Computed values

With PET-MAD-S 1.6 (machine-learned potential), we obtain for α-ThSi2-type lanthanum digermanide an average volume per atom of 23.6 Å³/atom. Experiment gives Cu2ZnGeSe4 (I-42m) a volume of 21.73 Å³/atom (diffraction). Calculations on stannite CZGSe with DFT (LDA) yield an average volume per atom of 20.8 Å³/atom. With PET-OMat-S+D3(BJ) (machine-learned potential), we obtain for ZnCdSSe (space group Cm) an average volume per atom of 23.9 Å³/atom. In the lab, Sn (Fd-3m) shows a volume of 34.19 Å³/atom (diffraction). Calculations on alpha-tin with DFT-PBEsol yield an average volume per atom of 34.8 Å³/atom.